First-principles data

## LiGd₂ZnIn₂ [P-6m2]
DFT-PBE results
theoretical band gap Eg: 0.00 eV

## Hf₄AlN₃ [P6₃/mmc]
PET-MAD-S 1.6 (machine-learned potential) results
C44: 151.0 GPa

## Fe₃CoB₄ [Imm2], +1% axial strain along [100] at fixed cross-section
SCAN results
near-Fermi-level density of states (DOS, window half-width ≈ 0.2 eV): 0.385 states/eV per atom
spin polarisation near the Fermi level: -41.31 %
maximum spin magnetic moment on a single atom: 2.020 μ_B
E(ε) − E(0): 1.270 meV per atom
axial stress under uniaxial loading (tensile positive): 4.653 GPa

## ordered AlP₀.₅Sb₀.₅ [R3m], biaxially strained by +2% in the (0001) plane
DFT-PBE results
frequency of the lowest Γ-point optical mode (negative values denote imaginary frequencies): 76.18 cm^-1

## Nb₂CN [Pmmn], ε_[001] = -2%, uniaxial
DFT-r2SCAN results
near-Fermi-level density of states (DOS, window half-width ≈ 0.2 eV): 0.395 states/eV per atom

## TaW2MoSe8 [P3m1], -2.4% biaxial strain in the (0001) plane
PBE+D3(BJ) results
near-Fermi-level density of states (DOS, window half-width ≈ 0.4 eV): 0.230 states/eV per atom
E(ε) − E(0): 17.13 meV per atom
mean in-plane normal stress in the tension-positive convention: -5.772 GPa

## CaMg₂Bi₂ [P-3m1]
DFT-PBEsol results
frequency of the lowest Γ-point optical mode (negative values denote imaginary frequencies): 57.57 cm^-1

## RbCaCl3 [Pm-3m]
DFT-HSE06 results
theoretical band gap Eg: 6.56 eV

## Pb5S4Se [C2/m], +3% biaxial strain in the (001) plane, other dimensions held
SevenNet-l3i5 (machine-learned potential) results
E(ε) − E(0): 17.42 meV per atom
mean in-plane normal stress in the tension-positive convention: 3.110 GPa

## B1 YTe
LAK results
V/N: 30.5 A^3/atom
observed: volume 28.30 Å³/atom (diffraction)

## AuIn2 [C2/m], on the lattice of CuIn2
DFT-PBEsol results
theoretical band gap Eg: 0.00 eV
observed: unstrained AuIn2 (Fm-3m): band gap 0 eV (a metal, no gap)

## Li₂Sn₂O₅ [Ccc2], ε_[010] = +1.5%, uniaxial
DFT-PBEsol results
remark: doubtful
orientationally averaged effective hole mass (harmonic average): 3.334 m0

## Ag₂CuClBr₂ [P3m1]
PET-OMAD-S (machine-learned potential) results
frequency of the lowest Γ-point optical mode (negative values denote imaginary frequencies): 10.33 cm^-1

## Hf₃V₂Se₈Te₂ [P3m1], ε_[1-100] = +1.5%, uniaxial
PBE+D3(BJ) results
net magnetization: 0.15 μ_B/atom

## NaYS2 [R-3m]
MACE-MPA-0+D3(BJ) (machine-learned potential) results
V/N: 22.0 A^3/atom
observed: volume 22.49 Å³/atom (302 K, diffraction)

## Sr₂HfNbO₆ [P4/mmm]
DFT (LDA) results
V/N: 13.1 A^3/atom

## HfZrSiGeO₈ [Imm2]
SevenNet-0 (machine-learned potential) results
remark: without LO-TO splitting
ω_max(Γ): 795 cm^-1

## half-Heusler LiInSn [F-43m]
SCAN results
E_f: -0.35 eV atom⁻¹

## NbMoSe2Te2 [P-6m2]
rev-vdW-DF2 results
V/N: 23.3 A^3/atom

## MoS₃, 2D sheet, uniaxial strain of +0.75% parallel to the shortest primitive vector
DFT-PBE results
remark: doubtful: the cells may differ in a second way, such as a distortion that only some of them made, so their differences needn't come from the stated change
conduction-band effective mass: 1.73 m0

## CdMnSe₂ [Cm], ε_[001] = +2.25%, uniaxial
PBE0 results
maximum spin magnetic moment on a single atom: 4.335 μ_B

## ScY₂AlN₄ [P-42m]
DFT-PBE results
Debye temperature from elastic wave velocities: 407.7 K

## Mn₂NiCo [C2/m], under 7.5 GPa
DFT (LDA) results
theoretical band gap Eg: 0.00 eV

## Hf₃TaS₃Se₅, 2D sheet, biaxial in-plane strain ε = +1%
revPBE results
theoretical band gap Eg: 0.00 eV